{"compound": "Mo₂Co₂Cs₄N₇", "space_group": "No. 2", "method": "DFT (r2SCAN)", "density ρ [g/cm3]": 4.97, "decomposition energy (negative if stable) [meV atom⁻¹]": 90, "atomisation energy per atom [eV/atom]": 4.16}
{"compound": "Sc₄C₃", "space_group": "No. 220", "method": "DFT (r2SCAN)", "electronic dielectric permittivity ε_el (r2SCAN meta-GGA)": 16.50}
{"compound": "Ni4B2P", "space_group": "Pnma", "method": "DFT (r2SCAN)", "density ρ [g/cm3]": 7.41, "decomposition energy (negative if stable) [meV atom⁻¹]": 86, "atomisation energy per atom [eV/atom]": 5.20, "total DOS at the Fermi energy [per eV per atom]": 0.45}
{"compound": "zinc-blende Ge₀.₅Si₀.₅", "space_group": "No. 216", "method": "r2SCAN+rVV10", "bulk modulus K [GPa]": 86}
{"compound": "wurtzite-stannite MnCu₂GeSe₄", "method": "DFT (r2SCAN)", "largest site-resolved magnetic moment [μ_B]": 4.25, "magnetisation μ_0M [T]": 0.00, "E(lowest non-FM order) − E(FM) [meV per magnetic atom]": -8}
{"compound": "Ni₄Co₂Ac₃B₆C₃", "space_group": "No. 139", "system": "(116) surface, no spin", "method": "DFT (PBEsol)", "surface energy σ [J m-2]": 1.34}
{"compound": "Mo₃Al₂N₆", "space_group": "No. 182", "method": "DFT (r2SCAN)", "bulk modulus K [GPa]": 284}
{"compound": "double perovskite MnNiY₂O₆", "method": "r2SCAN+U", "density ρ [g/cm3]": 5.93, "decomposition energy (negative if stable) [meV atom⁻¹]": -33}
{"compound": "Ni7Pt", "space_group": "Fm-3m", "method": "DFT (r2SCAN)", "bulk modulus K [GPa]": 206}
{"compound": "Hf2FeH2", "space_group": "I4/mmm", "method": "DFT (r2SCAN)", "ΔE_f [eV/atom]": -0.38}
{"compound": "Pd5Sb3", "space_group": "C2/c", "system": "(31-2) surface", "method": "DFT (r2SCAN)", "surface energy σ [J m-2]": 0.64}
{"compound": "LaCdAsSe", "space_group": "P3m1", "system": "neutral Se vacancy, Se-rich", "method": "r2SCAN+rVV10", "defect formation enthalpy ΔH_f [eV]": 3.79}
{"compound": "AlTlCs₂F₆", "space_group": "No. 225", "method": "r2SCAN+rVV10", "volume [A^3/atom]": 18.0}
{"compound": "InMg₄LiS₆", "space_group": "No. 12", "method": "hybrid DFT (HSE06)", "calculated electronic band gap [eV]": 2.93}
{"compound": "Ca6La14BeSn7O42", "space_group": "P1", "method": "hybrid DFT (HSE06)", "ΔE_f [eV/atom]": -2.88}
{"compound": "Ti₉O₂N₄", "space_group": "No. 165", "system": "(011̄3) surface", "method": "DFT (r2SCAN)", "work function Φ [eV]": 3.16}
{"compound": "AuTaWO6", "space_group": "C2221", "method": "DFT (r2SCAN)", "ΔE_f [eV/atom]": -2.19}
{"compound": "CuDyBaSe₃", "space_group": "No. 63", "method": "hybrid DFT (HSE06)", "remark": "4f levels left out", "calculated electronic band gap [eV]": 1.73}
{"compound": "AuSeO₃", "space_group": "No. 2", "method": "G0W0@r2SCAN (with r2SCAN's spin-orbit coupling added)", "calculated lowest direct G₀W₀ quasiparticle gap including SOC [eV]": 2.76, "calculated minimum direct gap minus fundamental gap from G0W0 with spin-orbit coupling [eV]": 0.10}
{"compound": "double perovskite TaInSr₂O₆", "method": "DFT (r2SCAN)", "calculated E_g^dir [eV]": 4.91, "observed": "band gap = 3.84 eV (powder, diffuse reflectance)"}
{"compound": "AgFeSe2", "space_group": "Ibam", "method": "DFT (r2SCAN)", "net spin moment [μB/atom]": 0.00}
{"compound": "ordered In₀.₅Ga₀.₅O", "space_group": "No. 155", "method": "DFT (r2SCAN)", "density ρ [g/cm3]": 6.07, "decomposition energy (negative if stable) [meV atom⁻¹]": 167, "atomisation energy per atom [eV/atom]": 4.25}
{"compound": "GaAl2Te3", "space_group": "C2/m", "method": "r2SCAN+rVV10", "density ρ [g/cm3]": 4.49, "decomposition energy (negative if stable) [meV atom⁻¹]": 0, "atomisation energy per atom [eV/atom]": 3.43}
{"compound": "TlCuThSeS2", "space_group": "Cmcm", "system": "(010) surface", "method": "DFT (r2SCAN)", "surface energy σ [J m-2]": 0.15}
{"compound": "TaKB₂O₆", "space_group": "No. 31", "method": "DFT (r2SCAN)", "density ρ [g/cm3]": 4.16, "decomposition energy (negative if stable) [meV atom⁻¹]": 13, "atomisation energy per atom [eV/atom]": 6.59}
{"compound": "TiV2MoO10", "space_group": "P21", "method": "r2SCANh", "calculated electronic band gap [eV]": 3.07}
{"compound": "Ni₆GeP₂", "space_group": "No. 190", "system": "interstitial H (Hᵢ)", "method": "DFT (r2SCAN)", "single-atom hydrogen binding energy in the host [eV]": -1.18, "relaxation volume of one H interstitial [Å3]": 3.9, "total magnetic moment of the cell with one extra H atom relative to the pristine cell [μ_B]": 0.00}
{"compound": "SnAl₂MgN₄", "space_group": "No. 31", "method": "DFT (r2SCAN)", "volume [A^3/atom]": 12.0}
{"compound": "Ga₇In₇Ag₁₃IO₂₈", "space_group": "No. 143", "method": "r2SCANh", "calculated electronic band gap [eV]": 1.50}
{"compound": "GaSbO4", "space_group": "P21/c", "system": "(010) surface", "method": "DFT (r2SCAN)", "surface energy σ [J m-2]": 1.29}
{"compound": "AlCuNi₂", "space_group": "No. 123", "method": "DFT (r2SCAN)", "volume [A^3/atom]": 11.2}
{"compound": "IrBa₃O₆", "space_group": "No. 14", "method": "r2SCAN+rVV10", "bulk modulus K [GPa]": 100}